First-principles data

Q: What does PBE+D3(BJ) give for trigonal SnSSe (P-3m1, No. 164)?
A: The compression modulus is 35 GPa.

Task: estimate the DFT (PBE) result for trigonal WMo2ReS8 (P3m1, No. 156) (applied [1-100]–[11-20] shear of +4.5%).
Answer: DOS within ~0.4 eV of EF 0.255 states/eV per atom

Task: estimate the DFT (PBE) result for tetragonal Zr2PtZn (P4mm, No. 99).
Answer: crystallographic density Dx 9.720 g/cm³, average distance from each atom to its closest neighbor 2.828 Å, unit-cell parameter a 3.402 Å, unit-cell parameter c 6.538 Å and mean Zr-site bond distance (CN = 14) 3.154 Å

Q: What does DFT (PBEsol) give for trigonal CuCo2MnGe2 (P-3m1, No. 164) (applied [1-100]–[0001] shear of +6.75%)?
A: The DOS within ~0.2 eV of EF is 0.787 states/eV per atom, the spin polarisation in the vicinity of the Fermi level is -17.56 %, the maximum site-projected spin moment is 2.807 μ_B, the strain energy is 5.569 meV atom⁻¹ and the tangential stress is 2.326 GPa.

Task: estimate the DFT (LDA) result for rhombohedral NbSSe (R3m, No. 160) (fixed MoSSe cell).
Answer: DOS within ~0.2 eV of EF 0.854 states/eV per atom and average vF 2.387 10⁵ m/s

Q: What does PET-OMat-S (machine-learned potential) give for rock-salt GeSe (Fm-3m)?
A: The aggregate compressional wave velocity VP is 4.052 km/s, the aggregate shear-wave velocity VS is 2.395 km/s and the ΘD (elastic) is 278.6 K.

Task: estimate the DFT (PBE) result for tetragonal HfV2H4 (I4_1/a, No. 88) (+2% biaxial strain in (100), no Poisson relaxation).
Answer: average distance from each atom to its closest neighbor 1.854 Å, shortest Hf–neighbor distance in the first coordination shell 2.062 Å and first-shell Hf bond distance (max.) 2.074 Å

Q: What does DFT (PBEsol) give for orthorhombic HfWTi2O8 (Pmm2, No. 25) (remark: without LO-TO splitting)?
A: The highest phonon wavenumber at q = 0 (without LO–TO splitting) is 947 cm⁻¹.

Task: estimate the DFT (PBEsol) result for hcp Co (P63/mmc) (remark: doubtful).
Answer: average vF 3.522 10⁵ m/s

Q: What does Tersoff (force field) give for orthorhombic CSi7 (Amm2, No. 38) (uniaxial strain ε = -1% along [010])?
A: The cell volume per atom is 17 Å³ per atom.

Q: What does B3LYP give for CdI2-type hafnium diselenide (external pressure of 4 GPa)?
A: The calculated lowest direct bandgap is 2.426 eV.
In the lab, HfSe2 (1T, P-3m1) at ambient pressure shows a smallest direct gap of 2.02 eV (reflectivity).

Q: What does DFT (LDA) give for rhombohedral ZrTiN2 (R-3m, No. 166)?
A: The DOS within ~0.2 eV of EF is 0.381 states/eV per atom and the average vF is 6.992 10⁵ m/s.